Simulation summary

formula, space group, functional, computed energy band gap [eV], observed
KCrVO6, P-1, r²SCAN+rVV10, 2.35, -
V3Re3Os2B4, Pm, r2SCAN meta-GGA, 0.00, -
yttrium oxyborate, Cmc21, PBE0, 6.89, -
KAg2PS4, I-42m, DD-RSH-CAM with spin-orbit coupling, 2.86, "band gap = 2.92 eV (powder, optical absorption edge)"